Calculated properties

LiCa2InO4 [P4/mmm] / PBE / mean atomic volume 13.5 A^3/atom
Ge5 N8 Si1 [R3̄m, no. 166] / r2SCAN / mean atomic volume 9.6 A^3/atom
Ga4 Ti5 [P6₃/mcm, no. 193], +1% uniaxial strain parallel to [0001] / MACE-MPA-0 (machine-learned potential) / mean atomic volume 16.2 A^3/atom; vs lab value: unstrained Ga4 Ti5 (P63/mcm): volume = 16.21 Å³/atom (diffraction)
Cd3 S5 Zn2 [R3m, no. 160], +1% uniaxial strain parallel to [112̄0] / Stillinger-Weber (force field) / mean atomic volume 22.7 A^3/atom
Zr2Ti3N5 [R-3m], +0.5% biaxial strain in the (0001) plane / AM05 / mean atomic volume 10.4 A^3/atom
CsLaVO4 [P4/nmm] / PBE+U / mean atomic volume 16.4 A^3/atom
Cd3 S2 Se1 [Cm, no. 8], -1.5% biaxial strain parallel to (100) / MACE-MPA-0 (machine-learned potential) / mean atomic volume 27.2 A^3/atom
Al1 La2 O6 Y1 [P3m1, no. 156] / PBEsol / mean atomic volume 13.5 A^3/atom
Al1 Ga1 N1 P1 [P3m1, no. 156], +1% biaxial strain parallel to (0001) / PET-OMAD-S+D3(BJ) (machine-learned potential) / mean atomic volume 14.8 A^3/atom
manganese gallium nitride [P4/mmm, no. 123], -3% biaxial strain parallel to (001) / MACE-MPA-0 (machine-learned potential) (remark: not the ground state) / mean atomic volume 10.6 A^3/atom; vs lab value: unstrained Mn3GaN (Pm-3m): volume = 11.85 Å³/atom (diffraction)
Ge1 Pb2 Te3 [P3m1, no. 156] / MACE-MPA-0 (machine-learned potential) (remark: doubtful) / mean atomic volume 32.6 A^3/atom
B3 N4 Sc1 [Pmm2, no. 25] / PBE+D3(BJ) / mean atomic volume 10.6 A^3/atom
TiMoS4 [P-6m2], at 6 GPa / LDA / mean atomic volume 15.9 A^3/atom
C2 Ti1 V1 [R3̄m, no. 166] / GFN1-xTB (tight binding) / mean atomic volume 9.1 A^3/atom
Ir1 O8 Ru2 V1 [Imm2, no. 44], at 10 GPa / r2SCAN / mean atomic volume 10.0 A^3/atom
Cd1 Li6 Zn1 [R3̄m, no. 166] / LDA / mean atomic volume 15.9 A^3/atom
germanium [Ia3̄, no. 206] / GFN1-xTB (tight binding) / mean atomic volume 22.6 A^3/atom; vs lab value: Ge (Fd-3m): volume = 22.63 Å³/atom (298 K, diffraction)
C4 Sc1 Ti3 [Cmmm, no. 65], +3% biaxial strain parallel to (010) / GFN1-xTB (tight binding) / mean atomic volume 10.4 A^3/atom
Si2GeSn [P-4m2], -1% biaxial strain in the (001) plane / MS2 / mean atomic volume 23.8 A^3/atom
Al2 Ga6 N1 P7 [Pm, no. 6], -0.8% biaxial strain parallel to (100) / MACE-MPA-0+D3(BJ) (machine-learned potential) / mean atomic volume 18.8 A^3/atom
TaNbRu5Co [Immm], -3% uniaxial strain along [100] / MACE-MPA-0 (machine-learned potential) / mean atomic volume 14.4 A^3/atom
alpha-HScO2 [Pnma] / rSCAN / mean atomic volume 9.8 A^3/atom
bayerite H₃AlO₃ [P2₁/c, no. 14] / PBE+D3(BJ) / mean atomic volume 7.2 A^3/atom
Cr2 F2 Ge1 O4 [Pnma, no. 62] / PBEsol (remark: not the ground state) / mean atomic volume 10.9 A^3/atom